First-principles data

rhombohedral C1 Mn2 Zn1 (11-20) surface in R-3m, no. 166, 7.0 Å film by DFT-HSE06 → magnetic moment 1.5 μ_B/atom
cubic Ba2 Mg1 O6 Se1 in Fm-3m, no. 225 by DFT-r2SCAN → ΔE_f -2.2 eV/atom
tetragonal Co1 Fe1 Ni3 in I4mm, no. 107 by DFT-r2SCAN → atomic volume 11 Å3/atom
orthorhombic In1 O3 Rh1 (100) surface in Pnma, no. 62, 5.4 Å film by HISS (remark: doubtful: it includes the strain energy of another functional's geometry) → surface energy γ 1.9 J/m2
monoclinic Al1 O4 W1 in C2/m, no. 12, vanadium-for-W substitution, 1 in 6 by DFT-HSE06 → calculated largest spacing between adjacent energy levels near the Fermi level 2.357 eV, calculated occupied-unoccupied gap 2.357 eV, net spin magnetization integrated over the cell 1 μB, largest atomic spin magnetic moment 0.836 μB
Sr2Rh3AgSb4 in P-4m2, neutral Sr vacancy, 30-atom cell, from the pure elements by DFT-PBEsol → formation energy E_f 3.7 eV
monoclinic Cd1 O2 Sn1 in P21/m, no. 11, Sb-for-Sn substitution (SbSn) (site 1 of 2), 1 in 8 by r²SCAN+rVV10 → calculated largest spacing between adjacent energy levels near the Fermi level 1.105 eV, calculated occupied-unoccupied gap 0.000 eV
orthorhombic As4 Ga4 In1 P1 in Imm2, no. 44 by DFT-r2SCAN → direction-averaged hole mass m_h (harmonic mean) 0.136 m_0
orthorhombic Sr2SnO4 (distrontium stannate) in Cmce, no. 64, Rb-for-Sr substitution (RbSr), 1 in 8 by DFT-PBEsol → net spin magnetization integrated over the cell 1 μB, largest atomic spin magnetic moment 0.438 μB
rhombohedral Al1 Ca1 Cu2 in R3m, no. 160 by DFT-PBEsol → frequency of the lowest Γ-point optical mode (negative values denote imaginary frequencies) 56.89 1/cm
Co3Ni2ZnSi9 in C2, middle pair by DFT-r2SCAN (remark: doubtful: the cell, or its vacuum, may be too small for this result) → defect pairing energy (negative when pairing is favourable) 0.158 eV
tetragonal Mg1 Ni2 Sc3 (101) surface in P4/mmm, no. 123, 9.1 Å film by DFT-r2SCAN → density of states within about 0.2 eV of the Fermi energy 0.878 states/eV per atom
fergusonite lanthanum orthoniobate, S-for-O substitution (SO) (site 2 of 2), 1 in 16 by PBE0 → calculated largest spacing between adjacent energy levels near the Fermi level 4.756 eV, calculated occupied-unoccupied gap 4.756 eV; vs expt.: undoped LaNbO4 (monoclinic fergusonite, C2/c): band gap 4.35 eV (powder, UV-vis diffuse reflectance)
As1 Sn1 Te3, Pb-for-As substitution (PbAs) in a sheet, 1 in 7 by r²SCAN+SOC (remark: doubtful: the cells may differ in a second way, such as a distortion that only some of them made, so their differences needn't come from the stated change) → density of states within about 0.4 eV of the Fermi energy 0.411 states/eV per atom
In5Bi in R32 by DFT-PBEsol → atomic volume 27 Å3/atom
monoclinic C4 Ti2 V3 (001) surface in C2/m, no. 12, 12.7 Å film by DFT-r2SCAN → WF 3.1 eV